Relaxed structures from a DFT study of Co on Ga's site in ZnInGaO4 (R3m)

They can include metastable forms and reference structures, such as a clean host or a free molecule. Learned potentials proposed many of the starting structures, and made any amorphous part.

A periodic cell (CoGa24In25O100Zn25, charge +2, atomic moments summing to 3.8 μB), relaxed in r2SCAN with forces of up to 0.11 eV/Å left:
175
Lattice="-8.2766 -4.7785 8.5883 0 9.557 8.5883 -8.2766 4.7785 -8.5883" pbc="T T T"
Ga -9.931 3.822 -6.064
Ga -6.622 3.822 -6.064
O -8.276 4.777 -6.082
Ga -8.276 6.689 -6.064
O -9.934 3.823 -4.111
O -6.621 3.823 -4.111
O -8.277 6.69 -4.11
In -8.277 4.779 -3.057
In -13.245 1.91 -3.04
In -9.935 1.911 -3.043
In -6.619 1.911 -3.044
In -3.309 1.91 -3.04
In -11.588 4.776 -3.037
In -4.965 4.776 -3.041
In -9.931 7.647 -3.037
In -6.623 7.647 -3.04
In -8.277 10.515 -3.04
O -11.585 2.867 -1.973
O -8.277 2.878 -1.97
O -4.97 2.868 -1.974
O -9.921 5.727 -1.957
O -6.631 5.728 -1.962
O -8.276 8.599 -1.974
Zn -11.593 2.866 -0.013
Zn -8.277 2.854 -0.028
Zn -4.961 2.866 -0.014
Zn -9.947 5.742 -0.006
Zn -6.607 5.74 -0.015
Zn -8.278 8.605 -0.012
O -13.242 1.913 0.551
O -9.917 1.925 0.562
O -6.636 1.925 0.561
O -3.312 1.913 0.552
O -11.582 4.783 0.556
O -8.273 4.776 0.636
O -4.975 4.784 0.558
O -9.933 7.635 0.557
O -6.623 7.631 0.559
O -8.277 10.512 0.55
Ga -11.59 -0.957 2.526
Ga -8.276 -0.958 2.524
Ga -4.962 -0.957 2.526
O -13.244 0 2.503
O -9.932 0.005 2.492
O -6.62 0.005 2.494
O -3.308 -0.001 2.504
Ga -13.252 1.906 2.526
Ga -9.953 1.906 2.529
Ga -6.6 1.906 2.528
Ga -3.3 1.906 2.527
O -14.898 2.865 2.504
O -11.593 2.865 2.497
O -8.276 2.919 2.488
O -4.959 2.864 2.499
O -1.654 2.865 2.504
Ga -14.898 4.776 2.527
Ga -11.592 4.769 2.527
Co -8.272 4.755 2.536
Ga -4.959 4.768 2.526
Ga -1.654 4.776 2.527
O -13.235 5.73 2.494
O -9.882 5.704 2.469
O -6.672 5.704 2.481
O -3.316 5.73 2.494
Ga -13.244 7.646 2.524
Ga -3.309 7.646 2.524
Ga -9.925 7.653 2.527
Ga -6.628 7.655 2.527
O -11.58 8.596 2.494
O -8.277 8.605 2.497
O -4.972 8.596 2.492
Ga -11.585 10.512 2.526
Ga -8.277 10.52 2.526
Ga -4.967 10.513 2.525
O -9.93 11.469 2.503
O -6.622 11.468 2.503
O -8.28 4.781 4.387
O -11.585 -0.952 4.475
O -8.278 -0.951 4.469
O -4.968 -0.952 4.476
O -13.242 1.912 4.479
O -9.914 1.926 4.462
O -6.641 1.926 4.46
O -3.31 1.91 4.48
O -14.895 4.779 4.476
O -11.571 4.785 4.462
O -4.983 4.786 4.461
O -1.659 4.778 4.476
O -13.24 7.644 4.469
O -9.93 7.628 4.462
O -6.624 7.629 4.462
O -3.314 7.644 4.47
O -11.587 10.509 4.475
O -8.277 10.511 4.478
O -4.967 10.509 4.475
In -8.277 -2.872 5.545
In -9.931 -0.007 5.549
In -6.623 -0.007 5.548
In -11.588 2.868 5.545
In -4.966 2.867 5.544
In -13.248 5.739 5.548
In -3.305 5.739 5.548
In -14.902 8.603 5.544
In -11.594 8.603 5.547
In -8.277 8.601 5.544
In -4.96 8.603 5.549
In -1.652 8.603 5.544
In -8.278 2.848 5.567
In -9.951 5.745 5.554
In -6.604 5.745 5.552
O -9.931 -1.912 6.607
O -6.623 -1.911 6.607
O -11.581 0.963 6.606
O -8.277 0.953 6.611
O -4.975 0.964 6.606
O -13.234 3.825 6.607
O -9.909 3.838 6.589
O -6.645 3.838 6.588
O -3.321 3.825 6.607
O -14.898 6.692 6.606
O -11.589 6.691 6.61
O -8.277 6.66 6.586
O -4.965 6.691 6.61
O -1.656 6.692 6.608
O -9.929 9.55 6.608
O -13.244 9.556 6.606
O -6.625 9.551 6.608
O -3.309 9.556 6.607
Zn -9.929 -1.914 8.573
Zn -6.624 -1.914 8.573
Zn -11.579 0.959 8.575
Zn -8.277 0.95 8.582
Zn -4.974 0.959 8.574
Zn -13.237 3.827 8.576
Zn -9.929 3.826 8.574
Zn -6.624 3.826 8.573
Zn -3.317 3.828 8.574
Zn -14.9 6.694 8.572
Zn -11.593 6.695 8.58
Zn -8.277 6.688 8.571
Zn -4.961 6.695 8.58
Zn -1.654 6.694 8.573
Zn -13.247 9.558 8.571
Zn -9.933 9.553 8.575
Zn -6.62 9.553 8.575
Zn -3.306 9.558 8.572
O -8.277 -2.869 9.138
O -9.934 -0.004 9.138
O -6.619 -0.003 9.138
O -11.584 2.868 9.133
O -8.277 2.867 9.128
O -4.97 2.869 9.133
O -13.248 5.734 9.137
O -9.933 5.737 9.128
O -6.621 5.737 9.128
O -3.307 5.734 9.138
O -14.9 8.603 9.137
O -11.59 8.608 9.138
O -8.277 8.6 9.133
O -4.965 8.608 9.139
O -1.654 8.603 9.137
O -8.275 0.953 11.083
Ga -8.276 2.866 11.112
O -9.931 3.822 11.078
O -6.62 3.822 11.078
Ga -9.932 5.734 11.112
Ga -6.62 5.734 11.112
O -11.589 6.69 11.081
O -8.276 6.69 11.077
O -4.963 6.689 11.082
O -8.277 2.865 13.059
O -9.934 5.735 13.059
O -6.62 5.736 13.058
O -8.277 4.779 15.194
Zn -8.277 4.78 17.158

A periodic cell (CoGa24In25O100Zn25, charge -1, atomic moments summing to 2.9 μB), relaxed in r2SCAN:
175
Lattice="-8.2766 -4.7785 8.5883 0 9.557 8.5883 -8.2766 4.7785 -8.5883" pbc="T T T"
Ga -9.93 3.824 -6.061
Ga -6.623 3.824 -6.062
O -8.276 4.779 -6.091
Ga -8.276 6.688 -6.061
O -9.928 3.827 -4.112
O -6.626 3.827 -4.112
O -8.277 6.686 -4.112
In -13.242 1.912 -3.047
In -9.93 1.912 -3.04
In -6.623 1.912 -3.039
In -3.311 1.913 -3.046
In -11.586 4.78 -3.038
In -8.277 4.78 -3.003
In -4.967 4.781 -3.04
In -9.933 7.644 -3.038
In -6.621 7.645 -3.04
In -8.276 10.513 -3.047
O -11.593 2.863 -1.988
O -8.277 2.852 -1.982
O -4.96 2.866 -1.988
O -9.945 5.743 -1.982
O -6.607 5.743 -1.983
O -8.277 8.609 -1.989
Zn -11.587 2.866 -0.017
Zn -8.273 2.87 0.012
Zn -4.964 2.869 -0.015
Zn -9.928 5.731 0.015
Zn -6.621 5.734 0.011
Zn -8.278 8.603 -0.017
O -13.25 1.908 0.548
O -9.946 1.901 0.535
O -6.602 1.899 0.534
O -3.302 1.908 0.549
O -11.608 4.77 0.531
O -8.273 4.779 0.46
O -4.946 4.773 0.538
O -9.935 7.666 0.535
O -6.619 7.668 0.53
O -8.277 10.522 0.548
Ga -11.588 -0.957 2.521
Ga -8.276 -0.953 2.52
Ga -4.963 -0.959 2.521
O -13.243 -0.001 2.501
O -9.937 -0.013 2.499
O -6.614 -0.015 2.499
O -3.309 -0.001 2.501
Ga -13.238 1.913 2.522
Ga -9.925 1.907 2.517
Ga -6.624 1.905 2.515
Ga -3.313 1.913 2.523
O -8.274 2.768 2.504
O -14.898 2.867 2.501
O -11.587 2.866 2.495
O -4.963 2.866 2.497
O -1.652 2.867 2.501
Ga -14.901 4.778 2.52
Ga -11.59 4.785 2.512
Co -8.272 4.778 2.497
Ga -4.962 4.785 2.52
Ga -1.651 4.778 2.521
O -13.257 5.736 2.497
O -3.294 5.736 2.5
O -10.016 5.781 2.498
O -6.534 5.786 2.504
Ga -13.24 7.645 2.519
Ga -9.938 7.644 2.517
Ga -6.612 7.646 2.511
Ga -3.312 7.645 2.519
O -11.595 8.613 2.499
O -8.275 8.603 2.495
O -4.956 8.615 2.497
Ga -11.588 10.515 2.52
Ga -8.276 10.508 2.522
Ga -4.964 10.517 2.52
O -9.931 11.47 2.502
O -6.62 11.47 2.501
O -11.59 -0.957 4.471
O -8.277 -0.957 4.471
O -4.962 -0.958 4.472
O -13.245 1.911 4.47
O -9.954 1.9 4.478
O -6.599 1.899 4.477
O -3.307 1.91 4.471
O -14.902 4.778 4.471
O -11.61 4.768 4.474
O -8.276 4.779 4.522
O -4.944 4.766 4.48
O -1.651 4.778 4.472
O -13.244 7.648 4.47
O -3.309 7.647 4.47
O -9.932 7.671 4.477
O -6.62 7.672 4.474
O -11.588 10.517 4.471
O -8.276 10.516 4.47
O -4.965 10.518 4.471
In -8.277 -2.864 5.541
In -9.934 0.004 5.544
In -6.62 0.002 5.543
In -11.591 2.867 5.549
In -8.276 2.874 5.513
In -13.242 5.733 5.542
In -9.926 5.731 5.51
In -6.627 5.732 5.512
In -3.311 5.733 5.544
In -14.896 8.601 5.541
In -11.584 8.603 5.543
In -8.276 8.605 5.549
In -4.969 8.602 5.542
In -1.657 8.602 5.541
In -4.963 2.865 5.55
O -9.93 -1.912 6.603
O -6.623 -1.913 6.603
O -4.966 0.949 6.608
O -11.588 0.951 6.609
O -8.276 0.958 6.597
O -13.248 3.827 6.607
O -9.947 3.816 6.608
O -6.607 3.815 6.609
O -3.304 3.826 6.609
O -14.899 6.694 6.602
O -11.586 6.69 6.595
O -8.277 6.707 6.607
O -4.967 6.69 6.597
O -1.654 6.694 6.603
O -13.245 9.557 6.603
O -9.937 9.562 6.608
O -6.616 9.561 6.607
O -3.308 9.557 6.603
Zn -9.931 -1.911 8.572
Zn -6.622 -1.911 8.571
Zn -11.583 0.957 8.575
Zn -8.277 0.963 8.563
Zn -4.97 0.957 8.574
Zn -13.24 3.827 8.573
Zn -9.931 3.825 8.563
Zn -6.623 3.825 8.564
Zn -3.313 3.826 8.575
Zn -14.898 6.691 8.571
Zn -11.582 6.688 8.56
Zn -8.277 6.689 8.563
Zn -4.971 6.687 8.562
Zn -1.656 6.692 8.571
Zn -13.243 9.557 8.571
Zn -9.933 9.556 8.574
Zn -6.619 9.555 8.574
Zn -3.31 9.557 8.572
O -8.276 -2.868 9.14
O -9.923 -0.001 9.137
O -6.631 -0.002 9.136
O -11.583 2.871 9.139
O -8.277 2.87 9.142
O -4.971 2.87 9.138
O -13.24 5.744 9.135
O -9.931 5.734 9.142
O -6.623 5.734 9.142
O -3.313 5.744 9.136
O -14.9 8.603 9.139
O -11.593 8.596 9.135
O -8.277 8.598 9.139
O -4.959 8.595 9.136
O -1.654 8.603 9.139
O -8.276 0.958 11.093
Ga -8.276 2.868 11.108
O -9.93 3.824 11.095
O -6.621 3.823 11.095
Ga -9.931 5.734 11.108
Ga -6.621 5.734 11.108
O -11.584 6.69 11.093
O -8.276 6.689 11.095
O -4.967 6.688 11.093
O -8.277 2.869 13.059
O -9.931 5.735 13.059
O -6.623 5.734 13.059
O -8.276 4.779 15.191
Zn -8.277 4.779 17.16

A periodic cell (CoGa24In25O100Zn25, charge +1, atomic moments summing to 2.9 μB), relaxed in r2SCAN:
175
Lattice="-8.2766 -4.7785 8.5883 0 9.557 8.5883 -8.2766 4.7785 -8.5883" pbc="T T T"
Ga -9.931 3.823 -6.065
Ga -6.621 3.823 -6.065
O -8.276 4.778 -6.074
Ga -8.277 6.69 -6.065
O -9.933 3.821 -4.109
O -6.621 3.822 -4.109
O -8.276 6.691 -4.11
In -8.275 4.777 -3.055
In -13.245 1.911 -3.04
In -9.933 1.912 -3.035
In -6.621 1.913 -3.034
In -3.31 1.911 -3.04
In -11.59 4.776 -3.045
In -4.967 4.777 -3.036
In -9.931 7.649 -3.045
In -6.623 7.647 -3.037
In -8.278 10.516 -3.039
O -11.587 2.87 -1.974
O -8.279 2.88 -1.958
O -4.968 2.869 -1.973
O -9.924 5.73 -1.973
O -6.633 5.73 -1.961
O -8.278 8.599 -1.974
Zn -11.591 2.863 -0.01
Zn -8.278 2.854 0.004
Zn -4.962 2.864 -0.01
Zn -9.944 5.742 -0.03
Zn -6.61 5.743 -0.003
Zn -8.275 8.607 -0.011
O -13.242 1.914 0.556
O -9.931 1.912 0.561
O -6.625 1.915 0.561
O -3.312 1.913 0.556
O -11.568 4.786 0.567
O -8.279 4.782 0.633
O -4.974 4.783 0.562
O -9.929 7.627 0.567
O -6.621 7.642 0.563
O -8.278 10.511 0.556
Ga -11.587 -0.955 2.526
Ga -8.276 -0.958 2.525
Ga -4.966 -0.955 2.525
O -13.243 -0.001 2.511
O -9.929 0.004 2.506
O -6.623 0.006 2.505
O -3.31 0 2.512
Ga -13.25 1.906 2.526
Ga -9.936 1.913 2.525
Ga -6.615 1.915 2.527
Ga -3.305 1.908 2.525
O -14.898 2.866 2.51
O -11.591 2.863 2.507
O -8.273 2.916 2.486
O -4.963 2.865 2.507
O -1.655 2.867 2.512
Ga -14.901 4.776 2.525
Ga -11.603 4.76 2.53
Co -8.303 4.803 2.538
Ga -4.962 4.768 2.528
Ga -1.655 4.778 2.525
O -13.238 5.73 2.5
O -9.89 5.707 2.501
O -6.66 5.705 2.489
O -3.316 5.732 2.504
Ga -13.245 7.647 2.524
Ga -3.308 7.646 2.525
Ga -9.925 7.666 2.529
Ga -6.624 7.651 2.525
O -11.582 8.599 2.501
O -8.275 8.606 2.507
O -4.968 8.598 2.506
Ga -11.587 10.516 2.526
Ga -8.276 10.522 2.526
Ga -4.966 10.513 2.526
O -9.931 11.469 2.51
O -6.621 11.469 2.51
O -8.276 4.779 4.402
O -11.589 -0.953 4.478
O -8.277 -0.956 4.475
O -4.968 -0.955 4.476
O -13.245 1.912 4.481
O -9.925 1.918 4.467
O -6.628 1.916 4.47
O -3.311 1.912 4.479
O -14.895 4.779 4.477
O -11.569 4.789 4.465
O -4.975 4.783 4.47
O -1.657 4.78 4.476
O -13.24 7.644 4.472
O -9.931 7.623 4.464
O -6.623 7.633 4.466
O -3.311 7.645 4.475
O -11.586 10.51 4.478
O -8.278 10.514 4.481
O -4.97 10.512 4.478
In -8.277 -2.87 5.548
In -9.932 -0.007 5.548
In -8.277 2.849 5.545
In -11.587 2.866 5.546
In -4.966 2.866 5.548
In -14.902 8.604 5.547
In -11.594 8.603 5.55
In -8.276 8.602 5.546
In -4.96 8.604 5.548
In -1.653 8.603 5.548
In -6.623 -0.006 5.55
In -13.247 5.739 5.551
In -9.946 5.743 5.572
In -6.606 5.744 5.551
In -3.306 5.739 5.551
O -9.933 -1.913 6.608
O -6.622 -1.913 6.609
O -11.585 0.961 6.608
O -8.278 0.953 6.609
O -4.967 0.958 6.611
O -13.235 3.826 6.606
O -9.913 3.832 6.593
O -6.644 3.835 6.589
O -3.314 3.822 6.61
O -14.899 6.691 6.608
O -11.592 6.693 6.613
O -8.276 6.67 6.594
O -4.964 6.693 6.61
O -1.654 6.691 6.609
O -9.931 9.548 6.605
O -13.244 9.557 6.608
O -6.624 9.551 6.607
O -3.31 9.558 6.608
Zn -9.93 -1.914 8.576
Zn -6.625 -1.914 8.576
Zn -11.582 0.958 8.577
Zn -8.277 0.952 8.581
Zn -4.97 0.957 8.579
Zn -13.238 3.828 8.577
Zn -9.928 3.823 8.577
Zn -6.625 3.825 8.573
Zn -3.314 3.826 8.579
Zn -14.9 6.693 8.577
Zn -11.593 6.693 8.586
Zn -8.276 6.687 8.578
Zn -4.962 6.692 8.582
Zn -1.654 6.694 8.577
Zn -13.247 9.558 8.577
Zn -9.934 9.55 8.577
Zn -6.62 9.552 8.577
Zn -3.308 9.557 8.577
O -8.278 -2.868 9.143
O -9.935 -0.002 9.143
O -6.618 -0.002 9.143
O -11.586 2.868 9.139
O -8.276 2.866 9.137
O -4.968 2.868 9.139
O -13.247 5.734 9.144
O -9.933 5.734 9.136
O -6.62 5.734 9.137
O -3.307 5.732 9.143
O -14.9 8.603 9.143
O -11.589 8.606 9.144
O -8.277 8.599 9.139
O -4.965 8.605 9.143
O -1.655 8.603 9.144
O -8.276 0.954 11.092
Ga -8.276 2.867 11.112
O -9.931 3.822 11.089
O -6.62 3.822 11.089
Ga -9.932 5.734 11.113
Ga -6.621 5.734 11.112
O -11.587 6.69 11.093
O -8.276 6.689 11.089
O -4.964 6.69 11.092
O -8.276 2.866 13.062
O -9.933 5.735 13.062
O -6.62 5.734 13.062
O -8.277 4.779 15.196
Zn -8.277 4.779 17.164

A periodic cell (CoGa8In9O36Zn9, charge +2, net moment 4 μB), relaxed in HSE06 with forces of up to 0.12 eV/Å left:
63
Lattice="-4.966 -8.6013 0 4.966 -8.6013 0 -1.6553 -4.7785 8.5883" pbc="T T T"
O -3.311 -9.559 0.55
O 1.655 -6.689 0.543
O 0.009 -15.284 0.566
O -1.651 -12.428 0.555
O 1.661 -12.429 0.642
O 0.005 -9.563 0.556
O 3.311 -9.568 0.563
O -1.664 -6.688 0.576
O -0.002 -3.819 0.573
O -0.002 -17.204 2.498
Ga -0.024 -15.297 2.535
O -1.666 -14.339 2.494
O 1.65 -14.273 2.505
Co 1.672 -12.45 2.529
Ga -1.674 -12.444 2.547
O -3.308 -11.477 2.492
O 0.038 -11.498 2.459
O 3.251 -11.501 2.498
Ga -3.311 -9.559 2.533
Ga 0.008 -9.538 2.538
Ga 3.301 -9.543 2.532
O -1.649 -8.604 2.495
O 1.653 -8.593 2.495
Ga -1.636 -6.694 2.542
Ga 1.652 -6.691 2.535
O 0.008 -5.739 2.506
Ga 0.006 -3.838 2.545
O 1.65 -12.419 4.372
O -1.655 -18.169 4.468
O -3.303 -15.297 4.486
O 0.008 -15.287 4.47
O -4.973 -12.415 4.475
O -1.638 -12.42 4.471
O -3.308 -9.561 4.476
O 0.002 -9.58 4.466
O -1.669 -6.69 4.474
In 0.002 -17.206 5.526
In -1.656 -14.339 5.546
In -3.307 -11.465 5.547
In -1.657 -8.609 5.543
In 1.656 -8.604 5.539
In 0.004 -5.738 5.543
In 1.656 -14.359 5.558
In -0.017 -11.461 5.563
In 3.329 -11.46 5.551
O -1.648 -16.257 6.626
O -3.309 -13.374 6.6
O 0.021 -13.374 6.581
O -4.964 -10.499 6.612
O -1.662 -10.509 6.609
O 1.659 -10.536 6.581
O -3.321 -7.659 6.617
O -0.002 -7.654 6.602
O -1.676 -4.767 6.583
Zn -1.668 -16.236 8.585
Zn -3.324 -13.373 8.571
Zn 0.009 -13.375 8.567
Zn 3.309 -13.378 8.573
Zn -4.963 -10.54 8.564
Zn -1.663 -10.513 8.578
Zn 1.655 -10.528 8.566
Zn -3.289 -7.636 8.57
Zn -0.015 -7.633 8.571

A periodic cell (CoGa8In9O36Zn9, net moment 2 μB), relaxed in HSE06:
63
Lattice="-4.966 -8.6013 0 4.966 -8.6013 0 -1.6553 -4.7785 8.5883" pbc="T T T"
Zn 1.653 -14.332 0.016
Zn 0.004 -11.473 0.021
Zn 3.304 -11.472 0.016
O -0.008 -15.297 0.549
O -1.661 -12.435 0.548
O 0.004 -9.551 0.548
O 3.309 -9.551 0.55
O 1.657 -12.428 0.636
O -3.316 -9.557 0.55
O -1.65 -6.692 0.554
O 1.653 -6.692 0.553
O 0.002 -3.83 0.554
O 0.003 -17.206 2.512
Ga 0.001 -15.294 2.52
O -1.654 -14.341 2.51
O 1.655 -14.35 2.495
Ga -1.652 -12.429 2.519
O -3.308 -11.47 2.505
O -0.007 -11.467 2.49
O 3.321 -11.463 2.496
Ga -3.311 -9.559 2.523
Ga 0.004 -9.56 2.519
Ga 3.312 -9.56 2.52
O -1.654 -8.606 2.505
O 1.659 -8.603 2.51
Ga -1.656 -6.691 2.52
Ga 1.658 -6.693 2.523
O 0.004 -5.738 2.519
Ga -0.001 -3.824 2.52
Co 1.658 -12.428 2.565
O 1.659 -12.428 4.421
O -1.654 -18.158 4.479
O -3.305 -15.296 4.481
O -0.002 -15.296 4.479
O -4.963 -12.422 4.478
O -1.658 -12.43 4.474
O -3.311 -9.559 4.481
O 0.001 -9.555 4.474
O -1.658 -6.696 4.478
In -0.001 -17.203 5.547
In -1.656 -14.34 5.549
In 1.653 -14.349 5.534
In -3.313 -11.468 5.548
In -0.009 -11.465 5.52
In 3.32 -11.463 5.534
In -1.658 -8.602 5.548
In 1.657 -8.601 5.549
In 0.001 -5.736 5.536
O -1.652 -16.25 6.618
O -3.315 -13.38 6.597
O 0.011 -13.369 6.579
O -4.968 -10.506 6.616
O -1.656 -10.513 6.594
O 1.651 -10.53 6.579
O -3.319 -7.649 6.616
O -0.003 -7.644 6.596
O -1.67 -4.771 6.578
Zn -3.314 -13.382 8.577
Zn 0.001 -13.377 8.564
Zn -1.655 -10.516 8.571
Zn 1.651 -10.52 8.564
Zn -0.002 -7.646 8.577
Zn -1.658 -4.78 8.563

A periodic cell (CoGa8In9O36Zn9, charge -1, net moment 3 μB), relaxed in HSE06:
63
Lattice="-4.966 -8.6013 0 4.966 -8.6013 0 -1.6553 -4.7785 8.5883" pbc="T T T"
Zn -0.006 -11.467 0.012
O 1.657 -12.428 0.427
O -0.016 -15.298 0.546
O -1.668 -12.437 0.549
O 0.002 -9.544 0.549
O 3.307 -9.544 0.546
O -1.644 -6.694 0.539
O 0.006 -3.835 0.539
O -3.314 -9.558 0.56
O 1.655 -6.692 0.56
Co 1.661 -12.429 2.436
O 0.005 -17.207 2.51
Ga 0.007 -15.303 2.532
O 1.656 -14.444 2.524
O -1.652 -14.34 2.514
Ga -1.656 -12.42 2.53
O -3.309 -11.468 2.506
O -0.086 -11.421 2.527
O 3.404 -11.417 2.524
Ga -3.312 -9.558 2.533
Ga -0.005 -9.562 2.529
Ga 3.323 -9.56 2.532
O -1.656 -8.606 2.506
O 1.659 -8.605 2.514
Ga -1.66 -6.698 2.525
Ga 1.657 -6.693 2.529
O 0.002 -5.737 2.504
Ga 0.003 -3.817 2.525
O -1.653 -18.135 4.496
O -3.313 -15.292 4.481
O -0.021 -15.308 4.495
O -4.945 -12.444 4.485
O -1.676 -12.441 4.49
O 1.658 -12.428 4.531
O -3.312 -9.558 4.485
O 0.002 -9.535 4.49
O -1.629 -6.701 4.485
In 1.655 -14.326 5.508
In 0.01 -11.476 5.505
In 3.301 -11.476 5.508
In -0.004 -17.202 5.581
In -1.658 -14.339 5.556
In -3.313 -11.474 5.551
In -1.653 -8.599 5.551
In 1.655 -8.6 5.557
In 0.001 -5.737 5.553
O -1.675 -16.237 6.611
O -3.315 -13.384 6.611
O -0.014 -13.382 6.601
O -4.975 -10.531 6.588
O -1.65 -10.517 6.589
O 1.649 -10.502 6.601
O -3.3 -7.63 6.588
O 0.001 -7.641 6.612
O -1.644 -4.786 6.602
Zn -3.312 -13.383 8.585
Zn 0 -13.379 8.567
Zn 3.306 -13.38 8.569
Zn -4.973 -10.523 8.583
Zn -1.651 -10.518 8.567
Zn 1.652 -10.517 8.567
Zn -3.308 -7.638 8.583
Zn -0.001 -7.647 8.585

A periodic cell (CoGa8In9O36Zn9, charge +4), relaxed in HSE06:
63
Lattice="-4.966 -8.6013 0 4.966 -8.6013 0 -1.6553 -4.7785 8.5883" pbc="T T T"
O -3.294 -9.566 0.536
O 1.667 -6.696 0.517
O 0.047 -15.284 0.583
O -1.609 -12.413 0.578
O 1.68 -12.437 0.641
O 0.014 -9.6 0.579
O 3.327 -9.6 0.583
O -1.668 -6.682 0.59
O -0.014 -3.815 0.589
O 0.003 -17.206 2.471
Ga -0.044 -15.301 2.537
O -1.676 -14.354 2.466
O 1.667 -14.145 2.491
Ga -1.682 -12.469 2.537
O 0.178 -11.574 2.476
O 3.152 -11.576 2.494
O -3.308 -11.478 2.471
Ga -3.304 -9.561 2.53
Ga 0.025 -9.512 2.538
Ga 3.295 -9.515 2.538
O -1.646 -8.6 2.477
O 1.66 -8.577 2.469
O 0.029 -5.752 2.481
Co 1.663 -12.429 2.587
Ga -1.596 -6.698 2.551
Ga 1.657 -6.693 2.553
Ga 0.035 -3.871 2.551
O -1.644 -18.198 4.438
O 0.038 -15.283 4.438
O -1.616 -12.412 4.443
O 1.661 -12.429 4.389
O 0.009 -9.6 4.444
O -3.301 -15.297 4.492
O -4.978 -12.415 4.455
O -3.293 -9.57 4.465
O -1.669 -6.683 4.454
In 0.018 -17.214 5.508
In -1.645 -14.342 5.542
In -3.302 -11.471 5.533
In -1.648 -8.607 5.53
In 1.667 -8.608 5.542
In 1.668 -14.359 5.56
In -0.002 -11.467 5.574
In 3.337 -11.468 5.561
In 0.01 -5.74 5.568
O -1.62 -16.266 6.587
O -3.294 -13.364 6.599
O 0.024 -13.385 6.588
O -4.955 -10.504 6.606
O -1.656 -10.511 6.612
O 1.674 -10.53 6.59
O -3.311 -7.658 6.604
O -0.004 -7.667 6.598
O -1.671 -4.768 6.598
Zn -1.621 -16.265 8.547
Zn -3.295 -19.113 8.57
Zn -3.303 -13.385 8.573
Zn 0.008 -13.391 8.569
Zn -4.949 -10.504 8.554
Zn -1.657 -10.51 8.574
Zn -3.309 -7.663 8.552
Zn 0.009 -7.648 8.573
Zn -1.646 -4.783 8.577

A periodic cell (CoGa8In9O36Zn9, charge +4, net moment 2 μB), relaxed in HSE06 with forces of up to 0.27 eV/Å left:
63
Lattice="-4.966 -8.6013 0 4.966 -8.6013 0 -1.6553 -4.7785 8.5883" pbc="T T T"
Zn -1.564 -8.547 0.007
Zn 1.653 -2.973 0.011
O -3.326 -9.544 0.233
O 1.665 -6.686 0.155
O 0.018 -15.284 0.581
O -1.595 -12.421 0.612
O 0.029 -9.607 0.612
O 3.314 -9.575 0.582
O -1.671 -6.669 0.598
O -0.027 -3.82 0.598
O 1.68 -12.438 0.655
O 0.103 -17.262 2.408
O -1.761 -14.414 2.399
O -3.317 -11.395 2.401
O -1.723 -8.635 2.404
O 1.669 -8.481 2.406
O 0.075 -5.779 2.436
Ga -0.027 -15.324 2.514
O 1.643 -14.278 2.534
Ga -1.751 -12.494 2.532
Co 1.734 -12.475 2.533
O 0.059 -11.506 2.501
O 3.254 -11.489 2.536
Ga 3.326 -9.522 2.515
Ga 0.011 -9.444 2.532
Ga -1.636 -6.694 2.531
Ga 0.01 -3.841 2.533
Ga -3.288 -9.572 2.786
Ga 1.638 -6.686 2.837
O -1.639 -18.124 4.429
O -0.023 -15.319 4.428
O -4.919 -12.442 4.449
O -1.627 -12.432 4.42
O 1.658 -12.424 4.381
O 0.018 -9.58 4.422
O -1.619 -6.72 4.448
O -3.279 -9.577 4.614
O -3.307 -15.294 4.656
In 1.664 -14.376 5.487
In 3.352 -11.456 5.483
In -0.001 -17.2 5.592
In -1.617 -14.342 5.61
In -3.297 -11.496 5.61
In 0.01 -11.474 5.571
In -1.625 -8.598 5.608
In 1.68 -8.629 5.608
In -0.018 -5.725 5.629
O -1.698 -4.753 6.535
O -1.624 -16.264 6.648
O -3.277 -13.373 6.639
O 0.044 -13.395 6.56
O -4.976 -10.52 6.605
O -1.612 -10.538 6.619
O 1.694 -10.541 6.554
O 0.01 -7.679 6.643
O -3.308 -7.633 6.605
Zn -3.202 -19.077 8.529
Zn 0.026 -13.483 8.538
Zn 3.201 -13.317 8.497
Zn -4.966 -10.547 8.549
Zn -1.631 -16.257 8.575
Zn -1.742 -10.461 8.577
Zn -3.282 -7.628 8.55

A periodic cell (CoGa8In9O36Zn9, charge -2), relaxed in HSE06 with forces of up to 0.18 eV/Å left:
63
Lattice="-4.966 -8.6013 0 4.966 -8.6013 0 -1.6553 -4.7785 8.5883" pbc="T T T"
Zn 1.657 -14.308 0.025
Zn -0.009 -11.466 0.025
Zn 3.283 -11.489 0.029
O -0.004 -15.3 0.528
O -1.676 -12.449 0.523
O -3.312 -9.559 0.536
O 3.313 -9.554 0.528
O 0.009 -9.531 0.522
O -1.633 -6.691 0.513
O 1.67 -6.701 0.542
O 0.011 -3.846 0.512
O 1.622 -12.41 0.553
O 0.005 -17.206 2.493
Ga 0.04 -15.285 2.51
O 1.69 -14.401 2.497
O -1.642 -14.349 2.499
Ga -1.657 -12.432 2.509
Co 1.568 -12.382 2.506
O -3.307 -11.47 2.488
O 3.381 -11.469 2.493
O -0.121 -11.398 2.495
Ga -3.315 -9.556 2.518
Ga 0.004 -9.552 2.51
Ga 3.325 -9.597 2.51
O -1.653 -8.605 2.487
O 1.673 -8.608 2.501
Ga -1.657 -6.692 2.507
Ga 1.673 -6.701 2.513
O 0.015 -5.744 2.495
Ga -0.001 -3.822 2.505
O -1.648 -18.143 4.478
O -3.304 -15.297 4.468
O -0.011 -15.309 4.478
O -4.944 -12.442 4.478
O -1.687 -12.446 4.475
O 1.629 -12.411 4.451
O -3.309 -9.56 4.478
O 0.002 -9.521 4.476
O -1.629 -6.703 4.48
In -1.654 -14.342 5.546
In 1.655 -14.326 5.482
In -0.002 -11.469 5.473
In 3.3 -11.476 5.482
In 1.66 -8.601 5.546
In 0.003 -5.737 5.542
In -0.001 -17.204 5.566
In -3.317 -11.473 5.554
In -1.657 -8.596 5.556
O -1.664 -16.244 6.613
O -3.314 -13.391 6.601
O 0.001 -13.373 6.575
O -4.975 -10.519 6.604
O -1.644 -10.521 6.578
O 1.649 -10.519 6.576
O -3.312 -7.637 6.605
O 0.008 -7.639 6.602
O -1.664 -4.775 6.579
Zn 0.013 -13.387 8.546
Zn 1.665 -10.524 8.547
Zn -3.313 -13.377 8.573
Zn -1.637 -10.526 8.555
Zn -0.005 -7.649 8.573
Zn -1.659 -4.779 8.558
